DFT results

Cs2CrCl4 (No. 139) was studied in PBEsol, where its volume equals 29.8 Å³/atom.
Within PBEsol, TiGeSi (No. 22) (+1.5% [001] uniaxial strain) is found to have a density of states within about 0.2 eV of the Fermi level of 0.391 states/eV per atom.
ordered CdSe0.5Te0.5 (No. 156) was studied in HSE06@PBE, where its computed band gap equals 0.94 eV.
tetragonal PbTiO3 (No. 99) was studied in revTPSS, where its computed band gap equals 1.71 eV.
Ga2AlP3 (No. 8) was studied in PBEsol, where its volume equals 20.2 Å³/atom.
CsSrCl3 (Cmcm) (+0.75% biaxial strain in the (100) plane) was studied in PBEsol+D3(BJ) (remark: doubtful: it relaxed to a cell whose proportions differ from the given one's by over 8%), where its volume equals 30.3 Å³/atom.
GaAl2B3N6 (No. 156) was studied in AM05, where its mean electron mass equals 0.57 m_e.
Within GW (G₀W₀@PBEsol), BaSrTi2O6 (P4/mmm) is found to have a computed smallest direct gap of 3.256 eV. As measured, BaSrTi2O6 (alloy, Pm-3m) has a smallest direct gap of 3.96 eV (film, optical transmittance).
rutile HfO2 (No. 136) (12 GPa) was studied in GW (G₀W₀@PBE), where its computed smallest direct gap equals 5.646 eV. In experiments on HfO2 (monoclinic, P21/c) at ambient pressure, the smallest direct gap is 5.61 eV (powder, 300 K, diffuse reflectance).
GeHf2N4 (No. 6) was studied in r²SCAN+rVV10, where its computed band gap equals 1.65 eV.
Within PBE+D3(BJ), tetradymite-type Sb2SeTe2 is found to have a volume of 29.7 Å³/atom. As measured, it has a volume of 30.32 Å³/atom (302 K, diffraction).
Within r2SCAN, CaCl2-type CaBr2 ((100) in-plane biaxial strain of +2.4%) is found to have a hole mass (harmonic mean over directions) of 0.924 m_e, an energy relative to the unstrained cell of 3.924 meV/atom and a mean in-plane stress, positive in tension of 0.821 GPa.
AuAg2Sn3 (No. 42) (-2% [100] uniaxial strain) was studied in PET-OMAD-S (machine-learned potential), where its energy relative to the unstrained cell equals 1.395 meV/atom and its uniaxial stress, positive in tension equals -1.054 GPa.
CaZrO2Se (P4/mmm) was studied in MACE-MPA-0 (machine-learned potential), where its elastic constant C44 equals 25.19 GPa, its Poisson's ratio (Hill average) equals 0.288, its longitudinal speed of sound in a polycrystal equals 6.209 km/s, its transverse speed of sound in a polycrystal equals 3.386 km/s and its elastic Debye temperature equals 420.6 K.
NbWMo2S8 (No. 44) was studied in PBE+D3(BJ), where its longest distance from Nb to its first shell of neighbours equals 2.450 Å.
Sn (Ia-3) was studied in PBEsol, where its volume equals 31.2 Å³/atom. As measured, Sn (I41/amd) has a volume of 27.05 Å³/atom (diffraction).
Pb3Co2Ge4O14 (P1) was studied in PBE+U, where its net moment equals 0.35 μB/atom.
hcp Sc (No. 194) (3 GPa) was studied in PW91, where its density of states within about 0.2 eV of the Fermi level equals 1.827 states/eV per atom and its mean Fermi velocity equals 2.588 10⁵ m/s.
LiNbO2 (No. 194) ((11-20) in-plane biaxial strain of +1%) was studied in PBEsol, where its lattice constant a equals 2.910 Å, its lattice constant c equals 10.49 Å, its density equals 5.727 g/cm³, its mean distance to the nearest neighbour equals 2.118 Å, its shortest distance from Nb to its first shell of neighbours equals 2.127 Å and its longest distance from Nb to its first shell of neighbours equals 2.139 Å. As measured, unstrained LiNbO2 (P63/mmc) has a = 2.9, c = 10.46 Å (experimental value quoted from earlier work).
Sc3TiN4 (Pm-3m) (+3% uniaxial strain along [111]) was studied in SevenNet-0 (machine-learned potential), where its energy relative to the unstrained cell equals 7.787 meV/atom and its uniaxial stress, positive in tension equals 7.926 GPa.
Within r2SCAN, Ta2NbCo9 (No. 164) (7.5 GPa) is found to have a computed band gap of 0.00 eV.
CuFe2S4 (No. 227) (1.5 GPa) was studied in SevenNet-0 (machine-learned potential), where its volume equals 15.6 Å³/atom.
Within PBEsol, KBiTi2O6 (No. 123) is found to have a computed band gap of 1.80 eV. Experimentally, K0.5Bi0.5TiO3 (alloy, P4mm) has an optical gap of 3.01 eV (ceramic, direct, (αhν)^2 plot, UV-visible Tauc plot).
Al3SbAs2 (No. 156) was studied in r²SCAN+D3(BJ), where its mean electron mass equals 0.13 m_e.
Within r2SCAN, W3Mo5N8 (P-3m1) is found to have a volume of 10.1 Å³/atom.
Within LDA, Al5BN3P3 (No. 8) (12 GPa) is found to have a computed band gap of 0.00 eV.
FeAl (Pm-3m) (-1.2% biaxial strain in the (001) plane) was studied in CHGNet 0.3.0 (machine-learned potential), where its volume equals 11.7 Å³/atom. When unstrained FeAl (Pm-3m) is measured, the volume is 12.32 Å³/atom (diffraction).
Within PBE, ordered HgSe0.5Te0.5 (No. 156) is found to have a lattice constant a of 4.571 Å, a lattice constant c of 7.488 Å, a density of 7.447 g/cm³ and a mean distance to the nearest neighbour of 2.761 Å.
HgZn3S4 (P3m1) (+1% biaxial strain in the (10-10) plane) was studied in PBEsol, where its volume equals 20.9 Å³/atom.
Within RPBE+U, MgPbSe2 (No. 160) is found to have a lowest optical phonon at the zone centre (negative if imaginary) of 29.55 cm⁻¹.
YHf2Zr (No. 187) (1 GPa) was studied in PET-MAD-S 1.6 (machine-learned potential), where its volume equals 24.3 Å³/atom.
Ti2N2O (Cmc21) was studied in PBEsol (remark: doubtful), where its hole mass (harmonic mean over directions) equals 2.011 m_e.